Relaxed structures from a DFT study of B on O's site in CeO2 (Fm-3m)

They can include metastable forms and reference structures, such as a clean host or a free molecule. Learned potentials proposed many of the starting structures, and made any amorphous part.

A periodic cell (BCe20O39, charge -3), relaxed in r2SCAN with forces of up to 0.26 eV/Å left:
60
Lattice="-2.7188 5.4377 8.1565 8.1565 5.4377 2.7188 -8.1565 5.4377 -2.7188" pbc="T T T"
B -6.798 6.802 -1.363
Ce -2.705 2.707 -0.005
Ce -5.406 5.408 0.021
Ce -2.732 8.146 -0.003
O -1.384 4.099 1.348
O -1.355 6.791 1.346
O -4.082 4.071 1.375
O 1.358 4.133 1.357
O -6.803 6.805 1.423
O -4.057 6.801 1.379
O 1.36 6.8 1.358
O 4.073 6.791 1.364
O -4.083 9.522 1.356
O -1.385 9.495 1.356
O 1.357 9.467 1.358
Ce -0.035 2.757 2.747
Ce 2.708 5.428 2.711
Ce -2.713 5.452 2.714
Ce -5.441 8.165 2.715
Ce 0.002 8.171 2.699
Ce -2.714 10.874 2.706
O -1.379 4.094 4.075
O 1.361 4.104 4.101
O -4.077 6.787 4.073
O -1.367 6.802 4.052
O 1.35 6.808 4.067
O 4.056 6.799 4.083
O 6.733 6.795 4.069
O -9.51 9.501 4.056
O -6.797 9.515 4.079
O -4.077 9.522 4.077
O -1.361 9.515 4.068
O 1.352 9.502 4.099
O -4.079 12.247 4.076
O -1.384 12.235 4.095
Ce -0.001 5.455 5.449
Ce 2.718 8.142 5.431
Ce -2.714 8.162 5.436
Ce -5.445 10.873 5.443
Ce -0.008 10.894 5.422
Ce -2.713 13.584 5.438
O -1.357 6.806 6.728
O -4.098 6.803 6.771
O 1.381 6.798 6.773
O -6.771 9.494 6.794
O -4.072 9.523 6.793
O -1.363 9.54 6.769
O 1.378 9.531 6.794
O 4.077 9.518 6.794
O -6.729 12.235 6.797
O -4.054 12.236 6.785
O -1.352 12.246 6.803
O 1.367 12.238 6.817
Ce 0.029 8.193 8.123
Ce -2.705 10.866 8.16
Ce 2.718 10.894 8.156
Ce -0.004 13.61 8.168
O 1.383 9.536 9.517
O 4.08 9.507 9.493
Ce 5.406 10.845 10.843

A periodic cell (BCe20O39, charge -1), relaxed in r2SCAN with forces of up to 0.12 eV/Å left:
60
Lattice="-2.7188 5.4377 8.1565 8.1565 5.4377 2.7188 -8.1565 5.4377 -2.7188" pbc="T T T"
B -6.796 6.801 -1.365
Ce -2.701 2.689 -0.007
Ce -5.352 5.34 0.025
Ce -2.736 8.126 0.001
O -6.798 6.804 1.179
O -4.066 4.05 1.373
O -1.386 4.103 1.351
O 1.359 4.128 1.356
O -4.055 6.787 1.389
O -1.353 6.796 1.39
O 1.359 6.8 1.357
O -4.099 9.506 1.354
O -1.396 9.485 1.359
O 1.358 9.466 1.356
Ce 2.705 5.44 2.712
Ce -2.72 5.463 2.739
Ce -5.442 8.177 2.687
Ce 0.005 8.157 2.722
Ce -2.726 10.875 2.709
Ce -0.091 2.824 2.75
O -9.513 9.491 4.048
O -1.389 4.113 4.09
O 1.348 4.115 4.117
O -4.078 6.807 4.074
O 1.349 6.806 4.07
O 4.055 6.784 4.064
O 6.742 6.791 4.069
O -6.799 9.531 4.087
O -4.078 9.53 4.075
O -1.358 9.53 4.062
O 1.355 9.491 4.103
O -4.08 12.237 4.074
O -1.388 12.249 4.094
O -1.362 6.816 4.163
Ce 2.727 8.141 5.429
Ce -5.43 10.875 5.441
Ce -0.01 10.894 5.381
Ce -2.726 13.579 5.437
Ce 0.009 5.456 5.486
Ce -2.715 8.177 5.463
O 1.362 12.253 6.707
O -4.102 6.787 6.762
O 1.387 6.812 6.774
O -6.76 9.485 6.792
O -4.056 9.506 6.796
O 4.077 9.526 6.794
O -1.348 9.553 6.752
O 1.387 9.552 6.777
O -6.74 12.229 6.8
O -4.054 12.221 6.805
O -1.35 12.244 6.799
O -1.36 6.806 6.971
Ce 0.092 8.263 8.12
Ce 2.72 10.903 8.13
Ce -0.005 13.595 8.147
Ce -2.806 16.215 8.125
Ce -2.705 10.877 8.158
O 1.385 9.541 9.518
O 4.065 9.487 9.495
O 1.352 12.233 9.478

A periodic cell (BCe20O39, charge +1), relaxed in r2SCAN with forces of up to 0.57 eV/Å left:
60
Lattice="-2.7188 5.4377 8.1565 8.1565 5.4377 2.7188 -8.1565 5.4377 -2.7188" pbc="T T T"
O -4.133 6.715 -1.346
B -6.817 6.782 -0.819
Ce -2.646 2.61 -0.038
Ce -5.146 5.114 0.017
Ce -0.011 5.461 0.003
Ce -2.75 8.141 0.017
O -6.822 6.78 0.469
O -1.442 4.207 1.333
O 1.425 9.539 1.35
O -3.992 3.951 1.41
O 1.311 4.037 1.369
O 4.065 4.036 1.371
O -4.149 6.748 1.406
O 1.352 6.797 1.366
O -1.388 6.86 1.399
O -4.085 9.497 1.369
O -1.352 9.542 1.355
Ce 2.705 5.423 2.712
Ce 0.02 8.174 2.724
Ce -2.683 10.899 2.71
Ce -0.293 3.048 2.765
Ce -2.78 5.556 2.77
Ce -5.389 8.256 2.761
O 4.125 6.736 4.034
O 1.296 4.061 4.132
O -1.481 4.227 4.141
O 1.376 6.795 4.084
O 6.894 6.85 4.083
O -4.094 6.857 4.111
O -1.351 6.872 4.139
O -9.516 9.482 4.074
O -6.78 9.543 4.105
O -4.058 9.545 4.073
O 1.413 9.538 4.114
O -1.343 9.565 4.073
O -4.057 12.245 4.074
O -1.334 12.327 4.119
Ce -0.061 10.826 5.449
Ce -5.406 10.872 5.434
Ce 0.013 5.486 5.496
Ce 2.728 8.128 5.456
Ce -2.704 8.172 5.467
Ce -2.761 13.59 5.466
O 1.339 12.252 6.559
O -4.069 6.742 6.785
O 1.386 6.814 6.805
O -6.674 9.371 6.767
O -4.024 9.487 6.796
O -1.337 9.522 6.786
O 1.332 9.518 6.813
O 4.023 9.543 6.809
O -4.111 12.219 6.813
O -1.384 12.209 6.814
O -1.343 6.786 6.921
Ce 0.04 8.191 8.136
Ce 2.702 10.853 8.13
Ce -0.007 13.555 8.108
Ce -2.743 16.234 8.106
O 1.351 12.165 9.426
O 4.055 9.483 9.519

A periodic cell (BCe20O39, charge +3), relaxed in r2SCAN with forces of up to 0.23 eV/Å left:
60
Lattice="-2.7188 5.4377 8.1565 8.1565 5.4377 2.7188 -8.1565 5.4377 -2.7188" pbc="T T T"
O -4.065 4.09 -1.335
O -4.24 6.825 -1.319
Ce -2.708 2.749 -0.056
Ce 0.004 5.449 0.018
Ce -2.813 8.046 0.041
Ce -5.417 5.371 0.061
B 0.662 1.797 0.577
O -0.516 1.426 1.126
O -6.787 6.829 1.236
O -4.096 4.042 1.331
O 1.355 6.881 1.341
O -1.455 9.46 1.349
O 1.316 9.605 1.34
O -1.372 4.055 1.374
O 1.423 4.217 1.421
O 4.149 4.173 1.412
O -4.077 6.728 1.39
O -4.112 9.46 1.399
O -1.35 6.776 1.46
Ce -2.7 5.417 2.743
Ce 2.781 5.501 2.726
Ce -5.441 8.14 2.727
Ce 0.015 8.142 2.763
Ce -2.779 10.778 2.776
Ce 0.056 2.924 2.853
O -9.524 9.461 4.009
O -1.397 12.24 3.955
O -1.324 4.123 4.108
O -4.053 6.815 4.068
O 1.448 6.825 4.073
O 4.327 6.769 4.064
O -6.796 9.542 4.124
O -4.082 9.5 4.114
O -1.391 9.508 4.069
O 1.34 9.512 4.087
O -4.126 12.185 4.076
O 1.39 4.166 4.181
O -1.305 6.82 4.322
Ce -2.731 13.488 5.344
Ce 2.752 8.161 5.431
Ce -0.022 10.897 5.389
Ce 0.083 5.443 5.485
Ce -2.755 8.175 5.452
Ce -5.487 10.884 5.46
O 4.126 9.492 6.741
O -1.393 12.206 6.746
O 1.339 12.265 6.738
O -4.101 6.663 6.757
O 1.309 6.854 6.791
O -4.067 9.45 6.803
O -1.328 9.504 6.776
O 1.421 9.592 6.768
O -4.154 12.128 6.846
O -1.533 6.835 7.547
Ce -2.91 15.824 7.967
Ce 2.74 10.917 8.104
Ce 0.001 13.59 8.141
Ce 0.166 8.385 8.182
O 3.988 9.289 9.385
O 1.36 12.302 9.478

A periodic cell (BCe20O39, charge -2, atomic moments summing to 0.6 μB), relaxed in r2SCAN with forces of up to 0.33 eV/Å left:
60
Lattice="-2.7188 5.4377 8.1565 8.1565 5.4377 2.7188 -8.1565 5.4377 -2.7188" pbc="T T T"
B -6.797 6.767 -1.368
O -4.056 6.805 -1.35
Ce -2.697 2.703 -0.003
Ce -5.396 5.381 0.04
Ce 0.008 5.432 0.003
Ce -2.741 8.139 -0.003
O -4.095 9.513 1.35
O -4.076 4.064 1.374
O -1.381 4.107 1.356
O 1.361 4.103 1.357
O -6.797 6.819 1.384
O -4.053 6.794 1.39
O -1.351 6.792 1.354
O 1.359 6.787 1.356
O 4.07 6.795 1.357
O -1.393 9.492 1.353
O 1.359 9.461 1.359
Ce 2.71 5.433 2.71
Ce -2.716 5.458 2.723
Ce -5.448 8.164 2.715
Ce 0.006 8.171 2.705
Ce -2.712 10.871 2.704
Ce -0.051 2.772 2.767
O -1.379 4.099 4.084
O 1.352 4.117 4.105
O -4.078 6.796 4.076
O -1.36 6.807 4.067
O 1.362 6.809 4.07
O 4.073 6.791 4.078
O 6.773 6.802 4.065
O -9.513 9.499 4.051
O -6.797 9.525 4.085
O -4.079 9.525 4.075
O -1.359 9.527 4.065
O 1.356 9.501 4.1
O -4.078 12.242 4.075
O -1.392 12.239 4.101
Ce 2.726 8.146 5.431
Ce -2.708 8.164 5.436
Ce -5.444 10.873 5.445
Ce 0 10.901 5.41
Ce -2.728 13.584 5.44
Ce 0 5.464 5.46
O -4.105 6.796 6.763
O -1.361 6.817 6.76
O 1.392 6.801 6.77
O -6.763 9.494 6.796
O -4.062 9.515 6.797
O 1.377 9.538 6.784
O 4.078 9.518 6.794
O -1.354 9.554 6.765
O -4.072 12.228 6.792
O -1.363 12.244 6.798
O 1.359 12.245 6.8
Ce 0.053 8.21 8.098
Ce 2.715 10.896 8.145
Ce -2.761 16.257 8.109
Ce -0.007 13.61 8.163
O 1.382 9.546 9.512
O 4.075 9.502 9.495

A periodic cell (BCe20O39, atomic moments summing to 2.3 μB), relaxed in r2SCAN with forces of up to 0.15 eV/Å left:
60
Lattice="-2.7188 5.4377 8.1565 8.1565 5.4377 2.7188 -8.1565 5.4377 -2.7188" pbc="T T T"
B -6.795 6.801 -1.365
O -4.111 6.793 -1.361
Ce -2.69 2.694 -0.006
Ce 0.004 5.438 0.003
Ce -2.748 8.133 -0.001
Ce -5.357 5.345 0.08
O -6.802 6.806 1.321
O -1.403 9.484 1.344
O -4.06 4.045 1.378
O -1.383 4.111 1.357
O 1.359 4.069 1.355
O -4.053 6.789 1.39
O -1.351 6.798 1.37
O 1.358 6.8 1.356
O -4.104 9.5 1.35
O 1.359 9.532 1.357
Ce 2.715 5.438 2.708
Ce -2.716 5.461 2.735
Ce -5.448 8.169 2.712
Ce 0.007 8.163 2.712
Ce -2.716 10.867 2.708
Ce -0.082 2.817 2.798
O -1.353 9.536 4.048
O -1.383 4.116 4.094
O 1.349 4.118 4.119
O -4.079 6.808 4.075
O -1.352 6.823 4.099
O 1.373 6.803 4.065
O 4.101 6.776 4.069
O 6.83 6.793 4.073
O -9.518 9.49 4.052
O -6.804 9.536 4.101
O -4.079 9.518 4.075
O 1.361 9.489 4.1
O -4.079 12.23 4.075
O -1.394 12.248 4.101
Ce 2.738 8.138 5.432
Ce -2.71 8.17 5.437
Ce -5.44 10.868 5.443
Ce -0.004 10.905 5.405
Ce -2.738 13.577 5.438
Ce 0.004 5.467 5.464
O -1.349 9.556 6.748
O -4.104 6.789 6.76
O -1.358 6.807 6.827
O 1.392 6.811 6.769
O -6.752 9.482 6.805
O -4.053 9.501 6.8
O 4.078 9.52 6.795
O 1.381 9.555 6.775
O -4.101 12.214 6.801
O -1.372 12.242 6.803
O 1.353 12.261 6.771
Ce 0.081 8.254 8.069
Ce 2.715 10.899 8.134
Ce -0.008 13.6 8.158
O 1.382 9.547 9.511
O 4.06 9.484 9.491
O 1.349 12.235 9.499
Ce 5.357 10.786 10.79

A periodic cell (BCe20O39, charge +2, atomic moments summing to 0.9 μB), relaxed in r2SCAN with forces of up to 0.31 eV/Å left:
60
Lattice="-2.7188 5.4377 8.1565 8.1565 5.4377 2.7188 -8.1565 5.4377 -2.7188" pbc="T T T"
O -4.129 6.722 -1.35
B -6.825 6.775 -0.819
Ce -2.639 2.613 -0.037
Ce -5.148 5.115 0.029
Ce -0.01 5.456 0.004
Ce -2.752 8.136 0.019
O -6.831 6.772 0.463
O -1.44 4.218 1.329
O 1.416 9.534 1.345
O -3.986 3.939 1.42
O 1.325 4.04 1.364
O 4.072 4.039 1.373
O -4.151 6.755 1.415
O 1.351 6.798 1.368
O -1.386 6.866 1.399
O -4.084 9.495 1.369
O -1.358 9.542 1.354
Ce 2.706 5.418 2.714
Ce 0.02 8.18 2.726
Ce -2.682 10.903 2.71
Ce -0.289 3.052 2.775
Ce -2.783 5.555 2.77
Ce -5.389 8.255 2.754
O 4.128 6.728 4.029
O 1.303 4.066 4.142
O 1.378 6.793 4.079
O 6.894 6.843 4.08
O -4.096 6.863 4.11
O -1.344 6.88 4.136
O -9.516 9.477 4.078
O -6.778 9.542 4.107
O -4.06 9.546 4.069
O 1.406 9.53 4.125
O -1.346 9.566 4.069
O -4.056 12.244 4.072
O -1.337 12.322 4.127
O -1.488 4.239 4.152
Ce -0.06 10.832 5.437
Ce -5.409 10.873 5.435
Ce 0.014 5.487 5.497
Ce 2.729 8.127 5.456
Ce -2.706 8.169 5.466
Ce -2.757 13.586 5.462
O 1.337 12.254 6.55
O -4.07 6.739 6.784
O 1.386 6.816 6.804
O -6.671 9.365 6.763
O -4.019 9.487 6.793
O -1.332 9.522 6.776
O 1.326 9.527 6.817
O 4.016 9.545 6.815
O -4.111 12.217 6.815
O -1.38 12.205 6.82
O -1.345 6.786 6.913
Ce 0.04 8.187 8.136
Ce 2.705 10.859 8.129
Ce -0.003 13.559 8.109
Ce -2.747 16.234 8.105
O 1.343 12.162 9.422
O 4.057 9.479 9.52

A periodic cell (BCe20O39, charge +5), relaxed in r2SCAN with forces of up to 0.23 eV/Å left:
60
Lattice="-2.7188 5.4377 8.1565 8.1565 5.4377 2.7188 -8.1565 5.4377 -2.7188" pbc="T T T"
O -4.867 7.034 -1.092
B -5.949 7.644 -0.474
Ce -2.629 2.651 -0.052
Ce -2.747 8.204 0.047
Ce -5.304 5.06 0.111
O -6.58 7.019 0.593
O -1.302 4.176 1.345
O -4.139 9.465 1.314
O -3.97 3.936 1.403
O 1.34 6.597 1.356
O -4.066 6.711 1.418
O -1.371 6.878 1.353
O -1.386 9.53 1.355
O 1.384 9.506 1.367
O 1.617 3.302 1.636
Ce 2.759 5.48 2.736
Ce 0.004 8.129 2.74
Ce -5.431 8.186 2.719
Ce -2.674 10.86 2.702
Ce -2.757 5.521 2.759
Ce -0.344 2.889 2.852
O 4.175 6.718 4.027
O -4.064 9.497 4.023
O 1.247 4.14 4.135
O -4.107 6.837 4.103
O -1.335 6.831 4.121
O 1.426 6.834 4.087
O 6.967 6.827 4.083
O -9.522 9.511 4.093
O -6.776 9.489 4.097
O -1.351 9.524 4.098
O 1.37 9.547 4.095
O -4.016 12.191 4.059
O -1.333 12.262 4.122
O -1.496 4.162 4.156
Ce -5.371 10.765 5.345
Ce -2.711 8.135 5.444
Ce 2.803 8.089 5.448
Ce -0.091 10.874 5.427
Ce 0.013 5.445 5.474
Ce -2.809 13.614 5.471
O 1.28 12.255 6.579
O -4.038 9.487 6.748
O 1.383 9.565 6.682
O -4.056 6.746 6.791
O -6.719 9.542 6.796
O 4.028 9.509 6.822
O -1.345 9.598 6.839
O -4.334 12.215 6.801
O -1.498 12.262 6.806
O -1.329 6.819 6.932
O 1.442 6.788 6.855
Ce 0.133 8.286 7.844
Ce 2.706 10.896 8.125
Ce -2.849 10.975 8.093
Ce -0.023 13.571 8.108
Ce -2.763 16.224 8.095
O 1.398 9.581 9.426
O 1.351 12.289 9.449
O 4.081 9.5 9.556

A periodic cell (BCe20O39, charge +3), relaxed in r2SCAN with forces of up to 0.22 eV/Å left:
60
Lattice="-2.7188 5.4377 8.1565 8.1565 5.4377 2.7188 -8.1565 5.4377 -2.7188" pbc="T T T"
O -4.215 6.759 -1.382
Ce -2.69 2.755 -0.054
Ce -5.424 5.369 0.021
Ce -2.8 8.127 0.016
B 0.629 2.051 0.891
O -0.584 1.558 1.229
O 1.125 3.263 1.231
O -4.089 4.069 1.304
O 3.991 4.114 1.349
O -6.857 6.834 1.272
O -1.373 6.846 1.333
O 1.367 9.492 1.332
O -1.41 9.565 1.335
O 1.359 6.569 1.357
O -4.114 6.775 1.358
O 4.081 6.825 1.363
O -4.117 9.49 1.39
O -1.4 4.132 1.47
Ce -2.747 5.475 2.721
Ce -5.449 8.127 2.723
Ce 0.009 8.143 2.706
Ce 2.826 5.496 2.767
Ce -2.755 10.749 2.789
Ce -0.195 2.901 3.155
O 1.489 6.845 4.04
O 1.341 4.169 4.071
O -4.084 6.78 4.081
O -1.299 6.821 4.064
O 4.325 6.765 4.06
O -9.503 9.388 4.056
O -6.804 9.484 4.077
O -4.081 9.463 4.093
O -1.361 9.489 4.072
O 1.352 9.524 4.058
O -4.095 12.161 4.081
O -1.45 12.216 4.074
O -1.482 4.178 4.229
Ce -2.697 8.116 5.442
Ce 2.795 8.161 5.397
Ce -5.463 10.813 5.429
Ce -0.02 10.834 5.428
Ce 0.033 5.495 5.469
Ce -2.835 13.504 5.465
O 1.439 6.772 6.733
O 1.42 9.519 6.735
O -4.094 6.724 6.786
O -1.334 6.741 6.781
O -6.766 9.482 6.795
O -4.048 9.465 6.822
O -1.315 9.501 6.789
O 4.065 9.477 6.767
O -4.17 12.156 6.819
O -1.433 12.179 6.793
O 1.329 12.218 6.763
Ce 0.193 8.14 7.985
Ce -2.715 16.067 7.981
Ce -2.775 10.869 8.133
Ce 2.709 10.882 8.134
Ce -0.01 13.531 8.133
O 4 9.411 9.474

A periodic cell (BCe39O77, charge +3), relaxed in r2SCAN with forces of up to 0.13 eV/Å left:
117
Lattice="-8.1565 5.4377 8.1565 -8.1565 -8.1565 5.4377 8.1565 5.4377 8.1565" pbc="T T T"
O -1.464 -1.387 1.35
Ce -2.771 -0.068 2.806
O -1.377 1.387 4.014
O 1.399 1.398 3.96
O -4.001 -4.023 4.087
O -4.059 -1.348 4.095
O -1.332 -1.343 4.079
O -4.088 1.338 4.087
O -6.988 -6.744 4.881
Ce 0.015 0.02 5.431
Ce -5.246 -5.239 5.473
Ce -2.644 -2.683 5.467
Ce -5.436 -0.006 5.458
Ce -2.707 2.704 5.451
Ce 2.738 2.722 5.454
B -7.494 -6.376 6.084
O -8.693 -6.734 6.599
O 1.359 1.354 6.743
O -3.968 -4.003 6.84
O -6.791 -1.322 6.806
O -4.054 -1.319 6.806
O -1.325 -1.347 6.788
O -6.791 1.372 6.793
O -4.072 1.382 6.81
O -1.349 1.364 6.768
O -4.076 4.081 6.798
O -1.373 4.093 6.83
O 1.355 4.081 6.84
O 4.043 4.065 6.821
O -6.725 -3.975 6.86
Ce -2.71 0.009 8.146
Ce -0.003 2.732 8.143
Ce -5.415 -2.65 8.184
Ce -8.161 0.007 8.164
Ce -5.414 2.708 8.162
Ce -2.733 5.444 8.166
Ce 2.731 5.416 8.154
Ce -8.115 -5.234 8.34
O -4.061 -4.092 9.53
O -9.516 -1.338 9.529
O -6.793 -1.296 9.536
O -4.072 -1.344 9.523
O -1.355 -1.348 9.491
O 1.321 1.33 9.485
O -9.537 1.364 9.526
O -6.802 1.429 9.521
O -4.082 1.373 9.513
O -1.364 1.355 9.524
O 4.02 4.037 9.548
O -4.082 4.084 9.526
O -1.376 4.078 9.52
O 1.334 4.059 9.528
O -6.834 4.182 9.495
O -9.505 -4.019 9.583
O -6.758 -3.989 9.617
Ce -2.756 -2.727 10.839
Ce -8.154 -2.661 10.943
Ce -10.857 -0.011 10.873
Ce -5.443 0.021 10.882
Ce -0.06 0.021 10.85
Ce -8.146 2.704 10.903
Ce -2.712 2.721 10.864
Ce 2.687 2.712 10.877
Ce -5.373 5.393 10.944
Ce 0.005 5.396 10.858
O -1.403 -1.503 12.195
O -12.302 -1.339 12.211
O -4.106 -1.345 12.236
O -1.342 1.304 12.236
O 1.392 1.316 12.216
O -9.466 1.372 12.242
O -6.774 1.374 12.238
O -4.046 1.356 12.239
O -1.348 4.036 12.24
O 1.365 4.044 12.246
O -4.075 4.066 12.229
O -1.342 6.757 12.22
O 1.365 6.755 12.211
O -9.549 -1.342 12.261
O -6.81 -1.345 12.257
O -6.78 4.088 12.278
O -4.043 6.773 12.273
Ce -2.732 0.022 13.53
Ce 0.019 8.048 13.495
Ce -8.139 0.01 13.614
Ce -5.432 2.704 13.623
Ce 0.023 2.722 13.608
Ce -2.703 5.399 13.611
O -1.478 9.304 14.839
O -4.073 1.331 14.931
O -6.773 1.35 14.949
O 1.347 9.492 14.858
O -9.527 -1.364 14.959
O -6.714 -1.375 14.955
O -3.831 -1.388 14.952
O -12.335 -1.326 14.991
O -1.362 1.316 14.979
O -9.462 1.361 14.961
O -1.344 4.022 14.956
O -6.79 4.072 15.044
O -4.075 4.059 14.953
O -1.37 6.704 14.952
O -4.104 6.764 14.985
Ce -0.195 10.404 16.126
Ce -10.851 -0.003 16.336
Ce -5.402 -0.016 16.296
Ce -8.144 2.693 16.336
Ce -2.709 2.722 16.299
Ce -5.458 5.407 16.335
Ce -2.82 8.048 16.327
O -9.485 1.343 17.642
O -6.744 1.316 17.622
O -4.076 4.031 17.65
O -4.051 1.332 17.67
O -4.122 6.742 17.691
O -6.797 4.048 17.922
Ce -5.347 2.643 18.984

A periodic cell (BCe39O77, charge +5), relaxed in r2SCAN:
117
Lattice="-8.1565 5.4377 8.1565 -8.1565 -8.1565 5.4377 8.1565 5.4377 8.1565" pbc="T T T"
O -1.384 -1.382 1.342
Ce -2.745 -0.035 2.707
O 1.58 1.593 3.274
O -4.033 -4.032 3.923
O -4.11 -1.361 4.049
O -1.385 -1.378 4.077
O -4.071 1.329 4.075
O -1.34 1.348 4.145
Ce -5.321 -5.324 5.067
Ce -2.73 -2.73 5.431
Ce -5.454 -0.049 5.405
Ce -0.106 -0.106 5.534
Ce -2.809 2.671 5.482
Ce 2.74 2.751 5.455
O 1.324 1.34 6.549
O -4.051 -4.051 6.675
O 4.059 4.066 6.743
O -9.418 -6.796 6.811
O -6.831 -1.629 6.762
O -4.116 -1.356 6.807
O -1.401 -1.4 6.805
O -6.816 1.241 6.788
O -4.131 1.347 6.8
O -1.407 1.303 6.835
O -6.836 4.008 6.803
O -4.106 4.048 6.807
O -1.368 4.031 6.78
O 1.369 4.062 6.792
O -6.576 -4.879 7.018
B -5.967 -5.959 7.629
Ce -8.171 -0.022 8.139
Ce -5.475 2.678 8.142
Ce -0.006 2.692 8.115
Ce -2.646 5.33 8.063
Ce -5.419 -2.693 8.177
Ce -2.756 -0.022 8.168
Ce -8.53 -5.311 8.281
O -4.148 -4.134 9.446
O 1.342 1.344 9.426
O -6.916 -4.028 9.536
O -9.515 -1.352 9.466
O -4.096 -1.4 9.512
O -1.375 -1.38 9.524
O -6.781 -1.319 9.482
O -9.513 1.346 9.503
O -1.363 1.317 9.525
O -6.819 1.419 9.514
O -4.098 1.353 9.511
O -1.333 4.031 9.459
O -4.027 4.091 9.523
O 1.352 4.075 9.481
O 4.066 4.08 9.481
O -6.8 4.198 9.541
O -9.684 -4.03 9.564
Ce -10.822 -0.01 10.799
Ce -2.686 2.634 10.845
Ce 2.699 2.775 10.776
Ce -0.029 5.431 10.839
Ce -8.14 -2.696 10.87
Ce -2.739 -2.721 10.871
Ce -5.455 0.006 10.884
Ce -0.032 -0.036 10.853
Ce -8.193 2.702 10.875
Ce -5.321 5.074 11.013
O -9.487 -1.404 12.202
O -4.082 -1.384 12.231
O -1.379 -1.397 12.227
O -6.795 -1.35 12.219
O -9.514 1.333 12.224
O -4.089 1.287 12.245
O -1.371 1.328 12.22
O -6.817 1.374 12.24
O 1.353 1.404 12.212
O -1.377 4.064 12.182
O 1.31 4.095 12.19
O -1.349 6.8 12.202
O 1.362 6.775 12.222
O -12.176 -1.373 12.265
O -4.039 3.92 12.297
O -6.811 4.107 12.322
O -4.049 6.687 12.262
Ce -0.102 2.787 13.486
Ce -5.459 -2.712 13.571
Ce -8.187 -0.002 13.578
Ce -2.752 -0.027 13.569
Ce -2.727 5.45 13.607
Ce -0.012 8.099 13.574
Ce -5.466 2.636 13.67
O -9.775 -1.393 14.926
O -6.889 -1.374 14.934
O -1.343 1.419 14.948
O -1.395 4.104 14.901
O -4.12 6.813 14.944
O -1.381 6.792 14.944
O -1.378 9.5 14.943
O -4.073 -1.374 14.951
O -9.509 1.32 14.973
O -6.805 1.325 14.968
O -4.077 1.341 14.969
O -6.857 4.044 15.028
O -4.131 4.082 14.979
O -13.044 -1.134 15.18
Ce -0.098 10.771 16.238
Ce -10.86 0.024 16.336
Ce -5.465 -0.03 16.325
Ce -8.178 2.679 16.348
Ce -2.804 2.768 16.311
Ce -5.457 5.423 16.304
Ce -2.749 8.126 16.292
O -4.09 6.782 17.61
O -9.579 1.331 17.676
O -6.849 1.335 17.687
O -4.17 1.34 17.69
O -4.1 4.066 17.688
O -6.812 4.055 17.756
Ce -5.469 2.666 19.029
O -6.798 4.057 20.534

A periodic cell (BCe20O39, charge +5), relaxed in HSE06:
60
Lattice="-2.7188 5.4377 8.1565 8.1565 5.4377 2.7188 -8.1565 5.4377 -2.7188" pbc="T T T"
O -4.87 7.039 -1.083
B -5.946 7.644 -0.472
Ce -2.631 2.657 -0.059
Ce -5.307 5.059 0.115
Ce -2.736 8.219 0.068
O -6.571 7.029 0.587
O -1.295 4.183 1.344
O -4.138 9.455 1.314
O -3.99 3.933 1.399
O 1.339 6.564 1.367
O -4.052 6.706 1.435
O -1.365 6.899 1.359
O -1.398 9.548 1.355
O 1.382 9.479 1.361
O 1.625 3.294 1.641
Ce 2.772 5.498 2.741
Ce -5.419 8.19 2.73
Ce -2.67 10.863 2.702
Ce -0.337 2.887 2.837
Ce -2.764 5.527 2.758
Ce 0 8.129 2.752
O 4.181 6.708 4.019
O -4.066 9.503 4.018
O -4.008 12.206 4.049
O -1.496 4.14 4.137
O 1.245 4.157 4.15
O -4.101 6.838 4.111
O -1.334 6.82 4.124
O 6.961 6.835 4.072
O 1.437 6.859 4.086
O -9.511 9.521 4.082
O -6.769 9.475 4.105
O -1.358 9.515 4.1
O 1.365 9.572 4.091
O -1.313 12.253 4.117
Ce -5.353 10.75 5.332
Ce -2.712 8.127 5.444
Ce 0.022 5.434 5.464
Ce 2.803 8.094 5.453
Ce -0.115 10.851 5.452
Ce -2.805 13.617 5.46
O 1.271 12.245 6.551
O -4.034 9.473 6.74
O 1.372 9.537 6.697
O -4.073 6.74 6.794
O 4.022 9.514 6.828
O -6.714 9.569 6.804
O -1.341 9.595 6.849
O -4.351 12.207 6.806
O -1.522 12.28 6.814
O -1.342 6.82 6.929
O 1.442 6.775 6.856
Ce 0.128 8.27 7.848
Ce 2.701 10.887 8.128
Ce -2.87 10.999 8.091
Ce -0.024 13.576 8.101
Ce -2.778 16.212 8.072
O 1.415 9.601 9.431
O 1.349 12.313 9.433
O 4.099 9.489 9.553

A periodic cell (BCe20O39, charge +3), relaxed in HSE06:
60
Lattice="-2.7188 5.4377 8.1565 8.1565 5.4377 2.7188 -8.1565 5.4377 -2.7188" pbc="T T T"
O -4.063 4.093 -1.335
O -4.236 6.826 -1.315
Ce -2.72 2.76 -0.076
Ce -0.003 5.462 0.015
Ce -2.818 8.05 0.045
Ce -5.408 5.364 0.074
B 0.697 1.779 0.637
O -0.511 1.409 1.133
O -6.778 6.826 1.231
O -4.109 4.041 1.333
O 1.342 6.926 1.322
O -1.453 9.463 1.332
O -1.38 4.056 1.353
O 4.144 4.162 1.409
O 1.43 4.286 1.437
O -4.069 6.728 1.381
O -4.12 9.455 1.4
O 1.325 9.625 1.352
O -1.351 6.771 1.484
Ce -2.703 5.41 2.742
Ce 2.791 5.508 2.713
Ce -5.438 8.131 2.725
Ce 0.06 2.924 2.833
Ce 0.026 8.15 2.759
Ce -2.791 10.762 2.788
O -9.521 9.47 4.006
O -1.412 12.227 3.967
O -1.322 4.11 4.081
O -4.056 6.812 4.057
O 1.479 6.829 4.056
O 4.364 6.759 4.058
O -6.793 9.538 4.124
O -4.082 9.502 4.111
O -1.39 9.503 4.061
O 1.336 9.515 4.097
O -4.139 12.193 4.085
O 1.387 4.154 4.176
O -1.292 6.818 4.362
Ce -2.722 13.49 5.332
Ce -2.767 8.184 5.44
Ce 2.741 8.169 5.443
Ce -0.028 10.89 5.393
Ce 0.107 5.426 5.456
Ce -5.495 10.883 5.464
O -4.117 6.66 6.742
O 4.125 9.493 6.738
O -1.398 12.205 6.735
O 1.338 12.262 6.733
O 1.294 6.838 6.779
O -4.075 9.437 6.794
O -1.338 9.504 6.776
O 1.42 9.582 6.781
O -4.166 12.114 6.861
O -1.536 6.829 7.583
Ce -2.902 15.836 7.968
Ce 2.737 10.921 8.103
Ce 0 13.591 8.144
Ce 0.144 8.391 8.191
O 4.012 9.294 9.394
O 1.341 12.299 9.477
